Calculated properties

compound	symmetry	system	method	result	experimental value
ReB2-type osmium diboride	-	-	PET-OMAD-S (machine-learned potential)	energy of formation -0.23 eV per atom	-
tetragonal C4Nb2TaV	I-4m2, #119	using the HfTaNb2C4 cell parameters	RPBE	density of states within about 0.2 eV of the Fermi level 0.481 states/eV per atom	-
tetragonal AgTi2	I4/mmm, #139	(001) plane strained biaxially by +1.5%	DFT-PBEsol	resistivity at 300 K 20.9 μΩ cm	-
MgGeN2	R-3m	-	PET-OMAD-S (machine-learned potential)	bulk modulus 193 GPa	-
3C-silicon carbide	F-43m, #216	(001) plane strained biaxially by -1.2%	DFT-PBEsol	longitudinal speed of sound in a polycrystal 12.22 km/s; transverse speed of sound in a polycrystal 7.614 km/s; elastic Debye temperature 1153 K	unstrained SiC (3C, F-43m): Debye temperature = 1200 K; unstrained SiC (cubic, F-43m): longitudinal speed of sound = 11.2 km/s; unstrained SiC (phase not stated): transverse speed of sound = 7750 m/s (ceramic, ultrasonic pulse-echo)
L12 Pd3Sc	-	-	MACE-MPA-0 (machine-learned potential)	volume 16.4 Å³ per atom	volume = 15.63 Å³/atom (diffraction)
rock-salt cadmium oxide	-	under biaxial strain of +1.5% in the (111) plane, other dimensions fixed	DFT-PBEsol	theoretical band gap 0.00 eV	unstrained CdO (Fm-3m): optical gap = 2.1 eV (mostly optical data, may exceed electronic gap)
beta-lithium aluminide	-	at a pressure of 10 GPa	DFT-PBEsol	resistivity at 300 K 29.9 μΩ cm	LiAl (NaTl type, Fd-3m) at ambient pressure: resistivity = 10 μΩ cm (approximate value)